- TaRu<sub>3</sub> in Pm-3m, Fe-on-Ru substitution (Fe<sub>Ru</sub>), substituted fraction x = 1/24: DFT-PBE lattice parameter a 3.891 Å, average distance from the dopant site to its 12 nearest neighbors 2.736 Å, change in average atomic volume -0.441 %
- GeCrTe<sub>3</sub>, two-dimensional crystal: DFT-PBEsol lattice parameter a 6.777 Å, out-of-plane distance between the outermost atoms 3.400 Å
- Ge<sub>4</sub>SSe<sub>3</sub> in Pm, Sb-on-Ge substitution (Sb<sub>Ge</sub>) (site 1 of 4), 6.25% Sb doping: rev-vdW-DF2 lattice parameter a 4.354 Å, lattice parameter b 3.822 Å, c 10.97 Å, average distance from the dopant site to its 3 nearest neighbors 2.675 Å
- SiC in Imm2, under -3% of biaxial strain in the (110) plane: DFT-PBEsol lattice parameter a 2.990 Å, lattice parameter b 3.114 Å, c 4.228 Å
- CaAgPO4 in Cmcm: DFT-PBEsol lattice parameter a 5.639 Å, lattice parameter b 9.131 Å, c 6.899 Å
- MoHf<sub>2</sub>C<sub>3</sub> in P6<sub>3</sub>mc: DFT-PBEsol lattice parameter a 3.562 Å, c 15.61 Å
- RuNi in R-3m, Pd-on-Ni substitution (Pd<sub>Ni</sub>), substituted fraction x = 1/16: DFT-PBE lattice parameter a 2.624 Å, c 12.70 Å, average distance from the dopant site to its 12 nearest neighbors 2.657 Å, change in average atomic volume 1.017 %
- TiVSi<sub>4</sub> in F222: DFT-PBE lattice parameter a 4.694 Å, lattice parameter b 8.127 Å, c 8.457 Å, density 4.347 g/cm³, mean nearest-neighbour (NN) spacing 2.501 Å, V–neighbour distance averaged over the 10 closest atoms 2.635 Å
- cubic antiperovskite Ca<sub>3</sub>GeO in Pm-3m: DFT-PBEsol lattice parameter a 4.677 Å, density 3.391 g/cm³, mean nearest-neighbour (NN) spacing 2.532 Å, Ge–neighbour distance averaged over the 12 closest atoms 3.307 Å [measured: a = 4.728 Å (diffraction)]
- Ti<sub>2</sub>HfCN<sub>2</sub> in P3m1, Nb-on-Ti substitution (Nb<sub>Ti</sub>) (next to 6 N), biaxial ε<sub>∥</sub> = +1% on (0001), 25% Nb: DFT-PBE lattice parameter a 3.147 Å, c 7.593 Å, average distance from the dopant site to its 6 nearest neighbors 2.225 Å, change in average atomic volume 1.113 %
- W<sub>2</sub>S<sub>3</sub>Se in P-3m1: PBE+D3(BJ) lattice parameter a 3.184 Å, c 24.61 Å
- tin triphosphide in R-3m: DFT-PBEsol lattice parameter a 7.384 Å, c 10.27 Å [measured: a = 7.367 Å (XRD)]